Formula, Space group, Method, Volume [Å^3/atom], experiment
NbSiAs, P4/nmm, rev-vdW-DF2, 16.2, volume 16.04 Å³/atom (diffraction)